First-principles data

DFT-HSE06 run on ZnCuGeO4 (P2_1/c) finished: E_f = -1.36 eV/atom
DFT-r2SCAN run on Ag6Ti2SnS9 (R3) finished: E_f = -0.62 eV/atom
DFT-r2SCAN run on AlCo4Ge3 (R3), (2-1-13) surface plane finished: O adsorption energy (r2SCAN) = -0.66 eV
DFT-HSE06 run on KIrO2 (R-3m) finished: computed VBM–CBM gap = 3.37 eV
DFT-HSE06 run on NbCa2O4F (Pnma) finished: E_f = -3.24 eV/atom
r²SCAN+rVV10 run on Sr8O7 (Fm-3m) finished: E_f = -2.78 eV/atom
G0W0 with spin-orbit coupling run on Be7HgTe8 (F-43m) finished: computed VBM–CBM gap = 2.05 eV
DFT-r2SCAN run on NbThC2 (Pnma) finished: shear modulus = 110 GPa, Young's modulus E = 280 GPa
DFT-r2SCAN run on Fe3Mn2 (C2/c), (311) surface plane finished: work function Φ = 4.08 eV
DFT-r2SCAN run on Al2Mg2Ba2Li2GeSiN8 (C2) finished: computed Eg (direct) = 3.02 eV
r²SCAN+rVV10 run on Sr3Cl2F4 (Amm2) finished: magnetic moment per atom = 0.00 μB/atom
a Pourbaix diagram (r²SCAN, with tabulated energies of ions and oxides) run on CaAs2O6 (P6_3/mcm), pH: 7 finished: Pourbaix decomposition energy at pH 7 and 1.23 V = 0.08 eV/atom, atomic fraction lost to dissolution or gas evolution at pH 7 and 1.23 V (excluding O and H) = 100 %, volume ratio of oxygen-containing solid products to the parent phase at pH 7 and 1.23 V = 0.0
a learned potential, on slabs that it relaxed and DFT didn't run on Hf2In2N (P-3m1) finished: Wulff-averaged surface energy from slabs optimized by a machine learning interatomic potential without DFT relaxation = 1.13 J/m^2, Wulff area fraction of the main facet family from slabs relaxed with a machine-learning potential but not with DFT = 42 %, Wulff shape flatness (MLIP-relaxed slabs, no DFT relaxation) = 1.17, elongation of the equilibrium crystal shape from slabs relaxed with a machine-learned potential rather than DFT = 1, sphericity of the equilibrium crystal shape from slabs relaxed with a machine-learning potential rather than DFT = 0.90
DFT-r2SCAN run on Fe3Co2Ge3 (Cmcm) finished: calculated density = 8.42 g/cm^3, E_hull (compound itself excluded from the hull) = 167 meV/atom, cohesion energy = 4.35 eV/atom, DOS at the Fermi level = 0.47 per eV per atom
DFT-r2SCAN run on Bi2Al2Ru6Ti6K (P-4m2), He_i center finished: binding energy of an extra helium atom to the host lattice = -0.64 eV, excess volume of the cell with one added He atom over the pristine cell = 13.5 Å3, change in the cell's net magnetic moment due to a single helium interstitial = 0.00 Bohr magnetons
DFT-HSE06 run on Ag2RaSiS4 (P3_121) finished: volume per atom = 24.6 Å³/atom